Simulation summary

| formula | space group | case | method | computed minimum vertical band gap [eV] | experiment |
|---|---|---|---|---|---|
| cubic boron arsenide | - | +2.4% (001) biaxial strain | PBE0@PBE | 4.293 | unstrained BAs (F-43m): smallest direct gap = 4.12 eV (298 K, ellipsometry) |
| zinc-blende AlAs | F-43m | -2.4% biaxial strain in the (110) plane, other dimensions held | HSE06@PBE | 3.111 | unstrained AlAs (zincblende, F-43m): smallest direct gap = 2.95 eV (300 K) |
| rock-salt magnesium sulfide | Fm-3m, No. 225 | +1.5% uniaxial strain parallel to [110] | GW (G₀W₀@PBEsol) | 5.003 | - |
| gallium phosphide | - | at a pressure of 1.5 GPa | RPBE+D3+SOC | 2.198 | GaP (F-43m) at ambient pressure: smallest direct gap = 2.76 eV (300 K) |
| matlockite-type BaFBr | P4/nmm, No. 129 | - | hybrid DFT (HSE06) | 6.041 | optical gap = 7.6 eV (excitation spectrum threshold) |
| potassium lanthanum sulfide | R-3m, No. 166 | - | hybrid DFT (HSE06) | 3.666 | - |
| rutile tin dioxide | - | +3% (001) biaxial strain | r2SCAN+D3(BJ) | 1.440 | SnO2 (P42/mnm): band gap = 3.6 eV (n-type) |
| cadmium telluride | - | at a pressure of 3 GPa | GW (G₀W₀@PBEsol) | 1.625 | CdTe (zinc blende, F-43m) at ambient pressure: band gap = 1.5 eV |
| cubic perovskite potassium magnesium hydride | - | -2.25% uniaxial strain parallel to [111] | DFT-PBEsol | 4.552 | - |
| cubic perovskite lithium barium fluoride | - | under uniaxial strain of +3% in the [001] direction, other dimensions fixed | GW (G₀W₀@PBE) | 9.684 | unstrained LiBaF3 (Pm-3m): optical gap = 10.08 eV (single crystal, VUV absorption edge) |
| barium zinc tungstate | Fm-3m, No. 225 | - | HSE06@PBE | 4.937 | - |
| CaF2 | Fm-3m | on the lattice of CdF2 | hybrid DFT (HSE06) | 9.940 | unstrained CaF2 (Fm-3m): smallest direct gap = 12.1 eV (far-UV reflectance) |